compound  symmetry  case  theory  remark  result  expt.
Cu₃In₂ScO₆  C2/m, monoclinic  -  DFT-PBEsol  -  ρ 5.806 g/cm³; mean nearest-neighbor separation 1.907 angstrom; unit-cell edge length a 5.685 angstrom; b 9.847 angstrom; lattice parameter c 6.037 angstrom; β angle of the conventional unit cell 108.2 degrees  -
HfSe2  -  sheet  DFT-PBEsol  -  unit-cell edge length a 3.711 angstrom; out-of-plane distance between the outermost atoms 3.143 angstrom  -
ScNbS4  P2/m  sheet, 1 layer  PET-OMat-S (machine-learned potential)  doubtful: it includes the strain energy of another functional's geometry  formation energy per atom -1.25 eV per atom  -
TiMg₂GeO₆  R3, rhombohedral  V_Mg× center (site 2 of 2), relative to the pure elements, supercell of 40 atoms  SevenNet-0 (machine-learned potential)  -  formation energy 7.69 eV  -
SnZn₂GeO₆  Ima2, orthorhombic  -  DFT (r2SCAN)  -  hole conductivity effective mass (directional harmonic mean) 2.181 m₀  -
θ-Al2O3  C2/m  -  DFT-PBEsol  doubtful: it includes the strain energy of another functional's geometry  formation energy per atom -3.07 eV per atom  Al2O3 (corundum, R-3c): formation enthalpy = -1675.7 kJ/mol, or -3.4735 eV/atom (single crystal, 298.15 K, combustion calorimetry)
YCl₃  C2/m, monoclinic  2D sheet, N = 2 layers  r2SCAN+D3(BJ)  -  mean nearest-neighbor separation 2.641 angstrom; out-of-plane distance between the outermost atoms 8.971 angstrom; mean layer spacing 5.994 angstrom  -
GaSc₄YN₆  Cmmm, orthorhombic  -  HSEsol  -  calculated energy band gap 1.20 eV  -
Al2PAs  R3m  neutral As interstitial, 28-atom cell, from the pure elements  SevenNet-0 (machine-learned potential)  -  formation energy 2.56 eV  -
Ni₃Cu  -  (111) thin film, t ≈ 8 Å, outermost Cu atoms replaced with Pt  DFT-PBEsol  -  magnetization M 0.45 Bohr magnetons per atom  -
ordered In₀.₅Al₀.₅P  R3m, rhombohedral  (11-20) slab, 4.0 Å thick layer  hybrid DFT (HSE06)  -  calculated energy band gap 2.80 eV  In0.5Al0.5P (zincblende random alloy, F-43m): smallest direct gap = 2.6 eV (film, low-temperature optical absorption)
Te5Se  P2  (100) surface, 11.6 Å film  PBE+D3  -  ionization potential 4.98 eV  -